| formula | space group | system | observed | functional | remark | result |
|---|---|---|---|---|---|---|
| FeRhPdAl | Pmmm, no. 47 | - | - | GGA-PBEsol | not the ground state | formation energy -0.47 eV/atom |
| GaS | Fm-3m | - | GaS (P63/mmc): volume = 21.57 Å³/atom (diffraction) | r²SCAN | - | cell volume per atom 17.7 Å³/atom |
| Cd2Zn2Se2TeS | P3m1, no. 156 | - | - | PET-MAD-S 1.6 (machine-learned potential) | without LO-TO splitting | highest optical phonon frequency at Γ 306 cm⁻¹ |
| LuCo2F8 | I-42m | - | - | r²SCAN | - | highest spin moment of any atom 3.030 μ_B |
| GeSb2Te4 | - | sheet, on the lattice of SnSb2Te4 | - | r²SCAN | - | E_vac − E_CBM 4.27 eV |
| SrLiFeO3 | P2/m, no. 10 | - | - | GGA-PBEsol | - | density of electronic states g(E) within roughly 0.4 eV on either side of the Fermi level 0.218 states/eV per atom; near-EF spin polarization -96.99 %; highest spin moment of any atom 2.557 μ_B |
| ZnWO4 | - | atomically thin sheet | - | GGA-PBEsol | - | cell parameter a 4.768 Å; cell parameter along the b axis 4.801 Å; average nearest-neighbour interatomic distance 1.846 Å; thickness d from the bottommost to the topmost atom 4.415 Å |
| Sn2SeTe | P4/mmm | at 1.5 GPa | - | GGA-PBEsol | - | cell volume per atom 27.9 Å³/atom |
| VNb3N4 | R-3m, no. 166 | at 16 GPa | - | GGA-PBE | - | cell volume per atom 9.8 Å³/atom |
| Rb5MnSi2 | P63/mmc | - | - | GGA-PBE | - | cell parameter a 6.301 Å; unit-cell edge length c 20.28 Å |
| CrTiCN | R3m, no. 160 | - | - | PET-OMat-S (machine-learned potential) | not the ground state | Hill-averaged shear modulus GH 103.3 GPa; Hill Young's modulus EH 267.2 GPa; C11 373.1 GPa; C12 146.0 GPa; C13 123.4 GPa; C33 401.2 GPa |
| Sc5AlIn2N8 | P2, no. 3 | -2.25% biaxial strain in the (001) plane | - | GGA-PBEsol | doubtful | strain-induced change in total energy 17.93 meV per atom |
| rock-salt NaBr | - | +1.5% biaxial strain in the (111) plane, other dimensions held | - | PET-MAD-S 1.6 (machine-learned potential) | - | strain-induced change in total energy 1.916 meV per atom; average in-plane stress (tensile positive) 0.751 GPa |
| TlGaBi2 | P4/mmm, no. 123 | +1.6% uniaxial strain along [100], other dimensions held | - | PET-OMat-S (machine-learned potential) | - | strain-induced change in total energy 1.433 meV per atom; σ_uniaxial (tensile > 0) 0.971 GPa |
| Ag2PbGeS4 | Aem2, no. 39 | - | - | GGA-PBE | - | density of electronic states g(E) within roughly 0.4 eV on either side of the Fermi level 0.123 states/eV per atom |
| Ni2InAl3 | Fmm2, no. 42 | - | - | GGA-PBEsol | - | formation energy -0.35 eV/atom |
| SiO2 | C2/c, no. 15 | +0.8% uniaxial strain along [001] | unstrained SiO2 (C2/c): volume = 17.22 Å³/atom (diffraction) | PET-MAD-S 1.6 (machine-learned potential) | - | cell volume per atom 14.6 Å³/atom |
| SnGe | P63mc, no. 186 | +1.6% uniaxial strain along [11-20] | - | GFN1-xTB (tight binding) | - | cell volume per atom 28.4 Å³/atom |
| TaWCo3Cu | R3m, no. 160 | -0.5% biaxial strain in the (0001) plane | - | EAM (force field) | - | cell volume per atom 12.9 Å³/atom |
| V2Se3Te | - | sheet, +2.4% biaxial strain in its plane | - | r²SCAN | doubtful | ionisation energy 5.47 eV |
| GdSb | I4/mmm | - | - | r²SCAN | - | net spin moment 0.00 μB per atom |
| wurtzite HgSe | - | - | HgSe (F-43m): volume = 27.98 Å³/atom (diffraction) | PET-OMat-S (machine-learned potential) | - | cell volume per atom 30.9 Å³/atom |
| ScInN2 | C2/m, no. 12 | - | - | mBJ | - | calculated lowest direct bandgap 2.972 eV |
| SrCdP | P-6m2, no. 187 | - | - | GGA-PBE | - | cell volume per atom 26.0 Å³/atom |
| Sn4GeS5Se5 | P3m1, no. 156 | -3% uniaxial strain along [11-20] | - | PBE+D3(BJ) | - | cell parameter a 3.701 Å; unit-cell edge length c 29.73 Å; ρ 5.292 g/cm3; average nearest-neighbour interatomic distance 2.595 Å; smallest first-neighbour distance of germanium 2.472 Å; distance from germanium to the furthest atom in its first coordination sphere 2.554 Å |
| Li2PtGa | F-43m, no. 216 | - | a = 6.069 Å (diffraction) | GGA-PBEsol | - | cell parameter a 6.016 Å; ρ 8.501 g/cm3; average nearest-neighbour interatomic distance 2.605 Å |
| MoSSe | - | atomically thin sheet, +2.4% uniaxial strain along a shortest lattice vector | - | HSE06 | doubtful | ionisation energy 5.70 eV |
| Rb2Cd3NiF10 | P-1, no. 2 | - | - | PBE+U | - | cell parameter a 6.587 Å; cell parameter along the b axis 6.660 Å; unit-cell edge length c 7.527 Å |
| Si5Ge3Sn2 | R3m, no. 160 | - | - | GGA-PBE | - | cell parameter a 4.081 Å; unit-cell edge length c 50.38 Å; ρ 4.085 g/cm3; average nearest-neighbour interatomic distance 2.460 Å; smallest first-neighbour distance of tin 2.581 Å; distance from tin to the furthest atom in its first coordination sphere 2.624 Å |
| merenskyite (PdTe2) | - | -3% biaxial strain in the (0001) plane, other dimensions held | - | PET-OMAD-S (machine-learned potential) | - | strain-induced change in total energy 26.33 meV per atom; average in-plane stress (tensile positive) -6.142 GPa |
| CsPd2O3 | R-3m, no. 166 | - | - | MACE-MPA-0 (machine-learned potential) | without LO-TO splitting | highest optical phonon frequency at Γ 458 cm⁻¹ |
| Zr2TaNb2N5 | Imm2, no. 44 | +3% uniaxial strain along [100], other dimensions held | - | r²SCAN | - | average nearest-neighbour interatomic distance 2.224 Å; smallest first-neighbour distance of nitrogen 2.205 Å; distance from nitrogen to the furthest atom in its first coordination sphere 2.346 Å |